Calculated properties

HfWO4 in Pc, #7, +3.6% shear, axes [001] and [010] by r2SCAN meta-GGA -> calculated Eg 0.0 eV
KZn4SbO3 in P-6m2, #187 by DFT (PBE) -> enthalpy of formation -0.9 eV/atom
delta-HfN by DFT (PBEsol) -> bulk modulus B0 293 GPa [lab value: bulk modulus = 306 GPa (rock salt, from single-crystal elastic constants)]
PdNi3 in P4/mmm, -1.2% uniaxial strain along [110] by MEAM (force field) -> volume per atom 12 A^3/atom
Ba2ZrSnO6 in P4/mmm, #123, [110] axis strained uniaxially by +2% by HSE06 hybrid DFT -> calculated Eg^dir 5.204 eV [lab value: unstrained BaZr0.5Sn0.5O3 (alloy, Pm-3m): band gap = 4.2 eV (UV-vis diffuse reflectance at room temperature)]
CePd2P2 in I4/mmm, #139 by DFT (PBE) -> net magnetization 0.1 μB/atom [lab value: saturation moment per atom = 0.386 μB (ThCr2Si2-type tetragonal, single crystal, VSM magnetometry)]
SiGe in Cm, #8, under biaxial strain of +1.6% in the (010) plane, other dimensions fixed by DFT (PBE) (remark: without LO-TO splitting) -> top zone-centre optical mode 448 1/cm [lab value: Si0.5Ge0.5 (diamond-type random alloy, Fd-3m): highest zone-centre phonon = 490 cm⁻¹ (film, 300 K, Raman scattering)]
baddeleyite-type TiO2 in P21/c, at 10 GPa by DFT (PBE) -> calculated Eg 2.2 eV [lab value: TiO2 (phase not stated) at ambient pressure: band gap = 3.2 eV (pure)]
PtNi3GeSi3 in Pm, #6 by DFT (PBE) -> shortest Si nearest-neighbour distance 2.337 Å, distance from silicon to the furthest atom in its first coordination sphere 2.851 Å
GeScSbTe4, sheet by HSE06 hybrid DFT -> calculated Eg^dir 1.064 eV
Ge4TeSe3 in R3m, #160, pressure: 8 GPa by PET-OMAD-S (machine-learned potential) (remark: without LO-TO splitting) -> top zone-centre optical mode 187 1/cm
InGaNAs in Pmm2, #25 by PBEsol+D3 -> mean density of states in a window of roughly ±0.2 eV centred on EF 0.242 states/eV per atom, Fermi velocity averaged over the Fermi surface 5.374 10⁵ m/s